Calculated properties

Within DFT (PBE), the (001) surface of CoPtGeSi in P21 (11.0 Å film) is found to have a density of states within about 0.2 eV of the Fermi energy of 0.469 states/eV per atom.

Within MACE-MPA-0 (machine-learned potential), the (110) face of cubic KIn3 in #225 (10.7 Å thick film) is found to have a surface energy of 0.10 J m⁻².

tetragonal tungsten monophosphide in #109 was studied in DFT (PBEsol), where its E_f equals -0.46 eV atom⁻¹.

trigonal ordered AlAs0.5P0.5 in #156 was studied in SevenNet-0+D3(BJ) (machine-learned potential), where its E_f equals -0.50 eV atom⁻¹.

The (0001) surface of alpha-quartz GeO2 in P3221 (5.7 Å film) was studied in DFT (PBEsol), where its E_vac − E_VBM equals 8.15 eV.

Within HSE06@PBE, a 2D sheet of tetragonal germanium disulphide in #137 (1-layer) is found to have a calculated Eg (direct) of 2.809 eV.

The (100) face of orthorhombic RuNi2Al3 in #65 (8.1 Å thick film) was studied in r2SCAN meta-GGA, where its surface energy equals 2.11 J m⁻².

Cu incorporated on the Ni sublattice (Cu_Ni) in tetragonal Nb4NiSi in #124 (1 in every 4 substituted) was studied in RPBE, where its density of states within about 0.4 eV of the Fermi energy equals 0.863 states/eV per atom.

Ni incorporated on the Al sublattice (Ni_Al) in cubic ordered AlAs0.75P0.25 in #215 (1 in every 16 substituted) was studied in r2SCAN meta-GGA, where its cell parameter a equals 5.608 angstrom, its doped-site bond distance d_avg, averaged over the 4 nearest neighbours equals 2.350 angstrom and its volumetric strain based on volume per atom equals -0.858 %.

Within PET-MAD-S 1.6+D3(BJ) (machine-learned potential), trigonal ZnCd3Cl6Br2 in #156 is found to have a volume per atom of 24.7 Å³/atom.

The neutral Cu interstitial (Cu_i) in monoclinic InGa2N3 in #8 (24-atom supercell, referenced to the pure elements) was studied in PET-OMat-S (machine-learned potential), where its E_f equals 3.75 eV.

Within DFT (PBEsol), LaScTa2O8 in Cm is found to have a highest zone-center phonon frequency of the computed cell of 892.6 cm⁻¹.

Within DFT (PBE), the (010) face of orthorhombic HfZrNbN3 in #44 (6.8 Å thick film) is found to have a density of states within about 0.2 eV of the Fermi energy of 0.361 states/eV per atom.

Within DFT (PBEsol), the (11-20) face of trigonal ordered Mg0.5Cd0.5S in #156 (8.2 Å thick film) is found to have a nearest-neighbor distance averaged over all atoms of 2.418 angstrom, a distance between the top and bottom atomic planes of the slab of 6.586 angstrom and a shortest interatomic distance of 2.372 angstrom.

Within HSE06 hybrid DFT, rhombohedral lithium metaniobate in #161 is found to have a calculated electronic band gap of 4.88 eV. Experiment gives it a band gap of 4.0 eV (trigonal).

A neutral vacant S site (Va_S) in trigonal ordered InSe0.75S0.25 in #156 (32-atom supercell, referenced to the pure elements) was studied in PBE+D3(BJ), where its E_f equals 2.57 eV.

Within DFT (PBEsol), Nb substituting for Zr in HfZr in P-6m2 (under -3% of biaxial strain in the (0001) plane, 1 in 18) is found to have a cell parameter a of 3.076 angstrom, a c-axis lattice parameter of 5.160 angstrom, a doped-site bond distance d_avg, averaged over the 12 nearest neighbours of 3.071 angstrom and a volumetric strain based on volume per atom of -0.279 %.

The (100) face of orthorhombic CuSeS in #29 (9.0 Å thick film) was studied in WC, where its E_vac − EF equals 5.25 eV.

Within DFT (PBEsol), the (001) face of rock-salt rubidium chloride (16.3 Å thick film) is found to have a calculated electronic band gap of 4.80 eV. As measured, bulk RbCl (NaCl type, Fm-3m) has a band gap of 8.2 eV.

Within PBE+D3(BJ), rhombohedral nickelous bromide in #166 is found to have a volume per atom of 23.1 Å³/atom. In experiments on it, the volume is 24.21 Å³/atom (diffraction).

Within DFT (PBE), Sn incorporated on the Al sublattice (Sn_Al) in tetragonal ScGa2AlN4 in #111 (1 in every 4 substituted) is found to have a substitutional energy of 4.28 eV.

Within LAK, the (110) face of cubic magnesium monoxide in #225 (13.4 Å thick film) is found to have an E_vac − E_VBM of 4.92 eV. In the lab, MgO (Fm-3m) shows an ionisation energy of 6.7 eV (MIES).

Within DFT (PBE), a neutral vacant Mg site (Va_Mg) (site 1 of 2) in rhombohedral ordered Mg0.75Zn0.25O in #166 (32-atom supercell, referenced to the pure elements) is found to have an E_f of 7.54 eV.

Within WC, the (110) face of 3C-gallium monophosphide (5.8 Å thick film) is found to have an EA of 4.95 eV. As measured, it has an electron affinity of 3.74 eV ((110) face, photoemission ionisation energy less the band gap).